DFT results

| crystal | symmetry | system | lab value | method | remark | result |
|---|---|---|---|---|---|---|
| BaAlBr6 | Fm-3m | - | - | DFT-r2SCAN | - | density 2.951 g/cm^3; ⟨dNN⟩ 2.565 Å; lattice parameter a 11.32 Å; mean Ba-site bond distance (CN = 6) 3.181 Å |
| SrCdF4 | I41/a | on the lattice of SrZnF4 | - | DFT-PBEsol | - | ⟨dNN⟩ 2.256 Å; mean Cd-site bond distance (CN = 4) 2.220 Å |
| Sc2PtCu2 | I4/mmm | - | - | DFT-HSE06 | - | calculated electronic band gap 0.00 eV |
| VWAs2 | Pmc21 | - | - | MACE-MPA-0 (machine-learned potential) | - | enthalpy of formation -0.26 eV per atom |
| WAu4 | I4/mmm | - | - | DFT-HSE06 | - | enthalpy of formation 0.24 eV per atom |
| Pd6Co | C2/m | on the lattice of Pd6Pt | - | DFT-PBEsol | - | net magnetization 0.61 μB/atom |
| YInCO | P63mc | - | - | revTPSS | - | enthalpy of formation -1.20 eV per atom |
| Pt2Mo-type VNi2 | - | - | - | PBEsol+SOC | - | calculated electronic band gap 0.00 eV |
| InBiS2 | R-3m | +0.8% equibiaxial strain in (0001) | - | LDA (VWN) | - | N(E) within ~0.2 eV of EF 0.148 states/eV per atom |
| K2PbBr4 | C2/m | - | - | rev-vdW-DF2 | doubtful: it includes the strain energy of another functional's geometry | enthalpy of formation -1.60 eV per atom |
| Mg2CrTaN4 | P2/m | - | - | DFT-HSE06 | - | calculated electronic band gap 1.65 eV |
| Sn2Nb2O7 | C2/m | - | - | optB88-vdW | doubtful | electron band mass 1.25 m₀ |
| CsK2RhO2 | I4/mmm | +3% biaxial strain in (001), no Poisson relaxation | - | DFT-PBEsol | - | net magnetization 0.33 μB/atom |
| W2Fe3P | P63/mmc | - | - | DFT-PBEsol | - | net magnetization 0.34 μB/atom |
| rhombohedral KNbO3 | - | -1% equibiaxial strain in (10-10) | unstrained KNbO3 (P4mm): volume 12.98 Å³/atom (diffraction) | PET-OMat-S (machine-learned potential) | - | average volume per atom 13.6 Å3/atom |
| Ga4S2Se3Te | Pm | - | - | HSE06+D3(BJ) | - | calculated electronic band gap 0.00 eV |